Calculated properties

* Pb3S2Se (I4/mmm), (110) surface, 11.9 Å film: DFT (LDA) calculated bandgap energy 0.96 eV
* TiCuAl2 (Pmn2_1), (100) face, 6.2 Å thick film: DFT-PBEsol work function φ 4.46 eV
* ordered Ga0.5Al0.5P (P-4m2), V_Ga (q = 0), 32-atom simulation cell, with respect to the elemental phases: PET-OMat-S (machine-learned potential) energy of formation 4.47 eV
* cubic Cs3AlF6 (Fm-3m): DFT-r2SCAN volume per atom 19.9 Å³ per atom; vs expt.: volume 20.26 Å³/atom (diffraction)